DFT results

rVV10 gives ReMoS2Te2 [P3m1] a density of states within about 0.2 eV of the Fermi level of 0.536 states/eV per atom.
DFT-HSE06 predicts that a sheet of LiGaSSe (on the lattice of InGaSSe) (remark: doubtful) has an ionization potential of 3.94 eV.
DFT (LDA) predicts that WHfS3Te [P3m1, #156] has a density of states within about 0.2 eV of the Fermi level of 0.440 states/eV per atom.
SevenNet-l3i5 (machine-learned potential) gives IrCo [R-3m] (-2.4% biaxial strain in the (11-20) plane, other dimensions held) an energy relative to the unstrained cell of 37.02 meV/atom and a mean in-plane stress, positive in tension of -20.91 GPa.
DFT-PBE predicts that In3AlGaN2P3 [Cm, #8] has a mean distance from the P site to its 4 nearest neighbours of 2.486 Å.
TPSS gives Ta2MoN3 [P-6, #174] a density of states within about 0.2 eV of the Fermi level of 0.410 states/eV per atom.
DFT-r2SCAN gives Mo3Ru6Ni [P3m1, #156] (+1.5% strain applied along the [1-100] axis) a density of states within about 0.2 eV of the Fermi level of 1.001 states/eV per atom.
DFT-PBE predicts that SnVSeTe3 [P3m1, #156] has a magnetic moment of 0.17 μB/atom.
DFT-PBE predicts that Sr7CaHf8O24 [Pm-3m] has a calculated smallest direct gap of 3.731 eV.
SCAN gives HfGeTi2O8 [Pmm2] a hole mass (harmonic mean over directions) of 2.131 m_e.
DFT-HSE06 gives elpasolite Cs2NaYCl6 (using the Cs2NaLaCl6 cell parameters) a calculated smallest direct gap of 6.633 eV.
MACE-MPA-0 (machine-learned potential) gives Mn2CoCuSb2 [P-4m2, #115] (remark: without LO-TO splitting) a highest zone-center phonon of 218 cm-1.
PBE+D3(BJ) predicts that WMoSe4 [P-6m2] has a density of 8.325 g/cm³, a mean distance to the nearest neighbour of 2.532 Å, a lattice constant a of 3.279 Å, a lattice constant c of 12.76 Å and a mean distance from the Se site to its 3 nearest neighbours of 2.532 Å.
DFT-PBE predicts that BaZrSb6 [C2/m, #12] (+1.2% isotropic strain within the (001) plane) (remark: doubtful) has a density of states within about 0.2 eV of the Fermi level of 0.300 states/eV per atom.
SCAN predicts that TaSi3Ge4 [P-4m2, #115] has a density of states within about 0.2 eV of the Fermi level of 0.501 states/eV per atom.
When LaIr3 (R-3m) at ambient pressure is measured, the band gap is 0 eV (a metal, no gap). vdW-DF-cx gives LaIr3 [R-3m, #166] (under 4 GPa) a calculated band gap of 0.00 eV.